DFT results

formula & space group & case & functional & remark & result & observed \\
\hline
ZrSe$_{3}$ & No. 11 & - & PBE+D3(BJ) & - & average layer-to-layer distance 9.247 angstrom & - \\
RbO$_{3}$Br(11$\bar{2}$0) surface & No. 160 & 12.3 Å thick film & PBE0@PBE & - & E$_{vac}$ − E$_{VBM}$ 8.0 eV & - \\
PbLi$_{2}$Sn & No. 225 & - & PET-OMat-S (machine-learned potential) & - & ΔE$_{f}$ -0.3 eV per atom & - \\
CaSc2CO2 & I4/mmm & - & DFT (r2SCAN) & - & theoretical band gap 1.0 eV & - \\
Li$_{3}$PS$_{4}$(100) surface & No. 121 & 11.2 Å thick film & DFT-PBE & - & E$_{vac}$ − E$_{CBM}$ 3.6 eV & - \\
beta-Ge$_{3}$N$_{4}$(0001) surface & No. 176 & 6.2 Å thick film & HSE06@PBE & - & E$_{vac}$ − E$_{VBM}$ 7.1 eV & - \\
TaGe$_{2}$Sb(11$\bar{2}$0) surface & No. 160 & 5.5 Å thick film & PW91 & - & work function Φ 4.4 eV & - \\
NiAgAl$_{2}$(11$\bar{2}$0) surface & No. 166 & 5.6 Å thick film & MACE-MPA-0 (machine-learned potential) & - & E$_{surf}$ 1.1 J/m2 & - \\
alpha-ZrSi & Pnma & - & PET-MAD-S 1.6 (machine-learned potential) & - & volume 18 Å^3/atom & volume = 17.41 Å³/atom (diffraction) \\
Si$_{3}$GeSn$_{2}$ & No. 156 & - & hybrid DFT (HSE06) & - & theoretical band gap 0.3 eV & - \\
AlBP2 & R3m & neutral Al vacancy, 28-atom cell, from the pure elements & DFT-PBEsol & - & defect formation enthalpy ΔH$_{f}$ 2.2 eV & - \\
CoCuSi$_{4}$ & No. 166 & Pd$_\text{Cu}$, 1 out of 4 & DFT-PBE & - & DOS within ~0.4 eV of E$_{F}$ 0.288 states/eV per atom & - \\
YSc4N5 & I4/m & (110) surface, 15.3 Å film & DFT-PBEsol & - & E$_{surf}$ 2.0 J/m2 & - \\
defect chalcopyrite CdGa$_{2}$Te$_{4}$ & - & Li$_\text{Cd}$, 1 out of 5 & PBE+D3(BJ) & - & theoretical widest DOS gap near the Fermi level E$_{F}$ 1.160 eV; theoretical energy separation between the highest filled and lowest empty states 0.000 eV & - \\
Ga$_{2}$AlP$_{3}$(100) surface & No. 44 & 3.9 Å thick film & HSE06@PBE & - & theoretical band gap 2.8 eV & - \\
CdHgSSe & R3m & - & DFT-PBE & - & volume 28 Å^3/atom & - \\
CdHgSTe(11$\bar{2}$0) surface & No. 160 & 4.4 Å thick film & hybrid DFT (HSE06) & - & E$_{vac}$ − E$_{CBM}$ 3.5 eV & - \\
ScAlN$_{2}$ & No. 123 & neutral V$_\text{Sc}$, 32-atom supercell & DFT-PBEsol & - & theoretical widest DOS gap near the Fermi level E$_{F}$ 1.390 eV; theoretical energy separation between the highest filled and lowest empty states 0.000 eV & - \\
ZrTiO$_{4}$(010) surface & No. 18 & 7.7 Å thick film & PET-OMat-S (machine-learned potential) & - & E$_{surf}$ 1.1 J/m2 & - \\
HfTaSi & Fmmm & Nb substituting for Ta, 8.33% Nb & DFT-PBE & - & DOS within ~0.4 eV of E$_{F}$ 0.537 states/eV per atom & - \\
CdAl$_{4}$O$_{7}$ & No. 15 & Hg$_\text{Al}$ (site 2 of 2), 12.5% Hg-doped & DFT (r2SCAN) & - & unit cell dimension a 13.04 angstrom; b lattice parameter 9.097 angstrom; lattice constant c 5.385 angstrom; average distance from the dopant site to its 4 nearest neighbors 2.203 angstrom; relative change in volume per atom 4.139 % & - \\
RbFe$_{2}$Bi$_{2}$(101) surface & No. 139 & 3.5 Å thick film & DFT-PBEsol & - & mean nearest-neighbour (NN) spacing 2.688 angstrom; film thickness (nucleus to nucleus) 2.475 angstrom; shortest nearest-neighbor distance 2.284 angstrom & - \\
In$_{2}$Al$_{3}$P$_{5}$ & No. 8 & neutral V$_\text{Al}$ (site 1 of 2), 30-atom supercell & DFT-PBEsol & doubtful: the moment doesn't fit the electron count, so bands are partly filled on this k-mesh & M$_{tot}$ per cell 0.883 μ_B; maximum spin magnetic moment on a single atom 0.119 μ_B & - \\
Ag$_{2}$NiSn(100) surface & No. 129 & 6.2 Å thick film & DFT (r2SCAN) & doubtful: it includes the strain energy of another functional's geometry & E$_{surf}$ 1.0 J/m2 & - \\